Pb2SSe (P3m1) by DFT-PBEsol (remark: without LO-TO splitting) -> ω_max(Γ) 158 cm^-1
Zr2CN (C2/c) by DFT-PBEsol -> volume per atom 12.4 Å³ per atom
Al2PSb (Ima2) by DFT (LDA) (remark: doubtful: it includes the strain energy of another functional's geometry) -> ΔE vs. P-4m2 order 7.359 meV per atom
In2SrSi2 (P4mm) by PET-OMat-S (machine-learned potential) -> formation energy per atom 0.01 eV per atom
Ti2YLaSe6 (Fm-3m) by DFT-r2SCAN -> near-Fermi-level density of states (DOS, window half-width ≈ 0.2 eV) 0.499 states/eV per atom
SnAuCu2 (Fm-3m), lattice fixed to that of Cu2CoSn by DFT-PBEsol -> near-Fermi-level density of states (DOS, window half-width ≈ 0.2 eV) 0.201 states/eV per atom, average Fermi velocity 12.78 10⁵ m/s
8H-carborundum (P63mc), under biaxial strain of -0.75% in the (0001) plane by DFT-PBE -> volume per atom 10.4 Å³ per atom [lab value: unstrained SiC (8-layer polytype, P63mc): volume = 10.34 Å³/atom (diffraction)]
chalcopyrite zinc tin diarsenide by DFT-PBEsol (remark: doubtful: it includes the strain energy of another functional's geometry) -> formation energy per atom -0.14 eV per atom [lab value: formation enthalpy = -58.6 kJ/mol]
NiAu2Fe (P4/mmm) by LAK (remark: not the ground state; doubtful: it includes the strain energy of another functional's geometry) -> formation energy per atom 0.19 eV per atom
theta-Ga2Cu by MACE-MPA-0 (machine-learned potential) -> minimum optical phonon frequency ω_min at the Γ point (imaginary modes negative) 71.95 cm^-1
SnNbS4 (Cmmm) by DFT-PBEsol -> a-axis length 8.324 Å, b 8.465 Å, lattice constant c 3.689 Å, mass density 4.342 g/cm3, ⟨dNN⟩ 2.455 Å
wurtzite Si0.5Ge0.5 by PET-MAD-S 1.6 (machine-learned potential) -> G_VRH 49.00 GPa, Hill Young's modulus EH 122.1 GPa, energy relative to the P-6m2 phase 4.05 meV per atom, isotropic Poisson ratio (VRH) 0.246, empirically predicted hardness HV 7.400 GPa, vL (polycrystal) 6.104 km/s